Q: What does SevenNet-0 (machine-learned potential) give for ordered Cd0.2Hg0.4Zn0.4O (R3m) (remark: without LO-TO splitting)?
A: The highest phonon wavenumber at q = 0 (without LO–TO splitting) is 514 cm-1.

Q: What does PBEsol give for ordered Ge0.5Si0.5S2 (I-4) (remark: without LO-TO splitting)?
A: The highest phonon wavenumber at q = 0 (without LO–TO splitting) is 523 cm-1.

Task: estimate the PBEsol result for CaMg3SnN4 (Cm) (remark: without LO-TO splitting).
Answer: highest phonon wavenumber at q = 0 (without LO–TO splitting) 695 cm-1

Q: What does r2SCAN give for AgHg2AlS4 (I-42m) (remark: without LO-TO splitting)?
A: The highest phonon wavenumber at q = 0 (without LO–TO splitting) is 423 cm-1.

Task: estimate the rVV10 result for HgB2C8As8 (P-3m1) (remark: without LO-TO splitting).
Answer: highest phonon wavenumber at q = 0 (without LO–TO splitting) 1226 cm-1

Task: estimate the r2SCAN result for Sr2Ca2Sb2S (I4/mmm) (remark: without LO-TO splitting).
Answer: highest phonon wavenumber at q = 0 (without LO–TO splitting) 409 cm-1

Task: estimate the rVV10 result for HfSSe (P3m1) (pressurized to 1 GPa) (remark: without LO-TO splitting).
Answer: highest phonon wavenumber at q = 0 (without LO–TO splitting) 314 cm-1

Q: What does rVV10 give for ordered WSe0.5STe0.5 (Cm) (remark: without LO-TO splitting)?
A: The highest phonon wavenumber at q = 0 (without LO–TO splitting) is 391 cm-1.

Q: What does r2SCAN give for Cd4Cu (I4/mmm) (keeping the Au4Cu lattice) (remark: without LO-TO splitting)?
A: The highest phonon wavenumber at q = 0 (without LO–TO splitting) is 213 cm-1.

Q: What does r2SCAN give for Ca2AuO2Br (R-3m) (under biaxial strain of -4.5% in the (0001) plane) (remark: without LO-TO splitting)?
A: The highest phonon wavenumber at q = 0 (without LO–TO splitting) is 613 cm-1.

Q: What does r2SCAN give for ordered In0.4Al0.6P0.8Sb0.2 (R3m) ((11-20) in-plane biaxial strain of +2%, no out-of-plane cell relaxation) (remark: without LO-TO splitting)?
A: The highest phonon wavenumber at q = 0 (without LO–TO splitting) is 427 cm-1.

Q: What does PBEsol give for KNaSe6At2 (R3) (remark: without LO-TO splitting)?
A: The highest phonon wavenumber at q = 0 (without LO–TO splitting) is 253 cm-1.

Q: What does r2SCAN give for cobalt monoboride (Cmcm) (remark: without LO-TO splitting)?
A: The highest phonon wavenumber at q = 0 (without LO–TO splitting) is 711 cm-1.

Task: estimate the PBEsol result for Hf5Ni3 (P4/mmm) (remark: without LO-TO splitting).
Answer: highest phonon wavenumber at q = 0 (without LO–TO splitting) 166 cm-1

Experiment gives KCuC2 (P42/mmc) a highest zone-centre phonon of 1959 cm⁻¹ (powder, Raman).
Q: What does vdW-DF3-opt2 give for KCuC2 (P4/mmm) (remark: without LO-TO splitting)?
A: The highest phonon wavenumber at q = 0 (without LO–TO splitting) is 1970 cm-1.

Task: estimate the PET-MAD-S 1.6 (machine-learned potential) result for Zr3Sb (Pmmn) (remark: without LO-TO splitting).
Answer: highest phonon wavenumber at q = 0 (without LO–TO splitting) 223 cm-1